Computed values

When the NiIrSi (110) surface (F-43m, no. 216) (3.8 Å slab) is calculated with BLYP, the theoretical E_gap is 0.00 eV.
We ran DFT-LDA on a (110) film of MgF2 (t ≈ 10 Å, outermost F atoms replaced with Br) and found that its theoretical E_gap is 0.86 eV.
When the Ti3PN (110) surface (Cmcm, no. 63) (6.0 Å slab) is calculated with r2SCAN meta-GGA, the theoretical E_gap is 0.00 eV.
We ran HSE06 hybrid DFT on HfS (I41md, no. 109) and found that its theoretical E_gap is 0.33 eV.
We ran TPSSh on ZrMgO3 (Pnma, no. 62) and found that its theoretical E_gap is 5.13 eV.
When SnC2N4 (Pn-3m, no. 224) is calculated with r2SCAN meta-GGA, the theoretical E_gap is 4.22 eV.
When the IrNb (100) surface (Pmma, no. 51) (13.7 Å slab) is calculated with rev-vdW-DF2, the theoretical E_gap is 0.00 eV. Experimentally, bulk IrNb (phase not stated) has a band gap of 0 eV (a metal, no gap).
When the Sn2Se3 (0001) surface (R-3c, no. 167) (6.5 Å slab) is calculated with HSEsol, the theoretical E_gap is 1.07 eV.
We ran DFT (PBEsol) on Sc2VAsO8 (I-4m2) and found that its theoretical E_gap is 3.18 eV.
We ran HSE06 hybrid DFT on Au3NiCoFe (Pm, no. 6) and found that its theoretical E_gap is 0.00 eV.
We ran DFT-LDA on the AgAu2Mn (100) surface (I-4m2, no. 119) (6.0 Å slab) and found that its theoretical E_gap is 0.00 eV.
We ran PBEsol+DMFT on Hf2CoRh (P4/mmm) and found that its theoretical E_gap is 0.00 eV.
We ran HSE06 hybrid DFT on Al6AgNiPt2 (P3m1, no. 156) and found that its theoretical E_gap is 0.00 eV.
When a (100) film of Al2AuPtLa (around 9 Å in thickness, indices relative to the ordered structure's axes, outermost Al exchanged for Cd) is calculated with HSEsol, the theoretical E_gap is 0.00 eV.
When the WLiNa3O5 (110) surface (P-1, no. 2) (8.7 Å slab) is calculated with r2SCAN meta-GGA, the theoretical E_gap is 3.85 eV.
When the Ga4V2Sc (101) surface (I4/mmm, no. 139) (4.0 Å slab) is calculated with DFT-LDA, the theoretical E_gap is 0.00 eV.
When the Co6TaSi6 (10-11) surface (P6/mmm, no. 191) (7.3 Å slab) is calculated with HSE06 hybrid DFT, the theoretical E_gap is 0.00 eV.
We ran HSE06 hybrid DFT on Ca4FeNi2C5 (C2/m) (remark: not the ground state; doubtful: the cell isn't fully relaxed) and found that its theoretical E_gap is 0.00 eV.
We ran r2SCAN meta-GGA on the CuRh3 (100) surface (I4/mmm, no. 139) (9.3 Å slab) and found that its theoretical E_gap is 0.00 eV.
We ran TM on PdLaGeN (P4/nmm, no. 129) and found that its theoretical E_gap is 0.00 eV.
When the (100) surface of In5P3As2 (C2) (9.4 Å film) is calculated with EV93, the theoretical E_gap is 1.11 eV. In experiments on In5P3As2 (alloy, F-43m), the band gap is 0.93 eV (film, 4 K, photoluminescence).
When the Rh2FeTi3 (110) surface (P4/mmm, no. 123) (4.1 Å slab) is calculated with HSE06 hybrid DFT, the theoretical E_gap is 0.00 eV.
We ran HSE12 on Cu2MgSiSSe3 (Cm, no. 8) and found that its theoretical E_gap is 2.62 eV.
When Ti3Ru2NiGa2Al (Amm2) is calculated with rSCAN, the theoretical E_gap is 0.00 eV.